{"compound": "YPtSb", "space_group": "F-43m", "method": "DFT-HSE06", "calculated energy gap [eV]": 0.79, "measured": "band gap 0.16 eV (high-temperature resistivity)"}
{"compound": "VSiO(PO4)2", "space_group": "P4/ncc", "method": "r2SCAN+U", "remark": "the magnetic order is undecided", "largest atomic magnetic moment [μ_B]": 0.73, "saturation magnetization [T]": 0.00, "energy gain of the FM state over the most stable alternative spin configuration [meV per magnetic atom]": 0.0}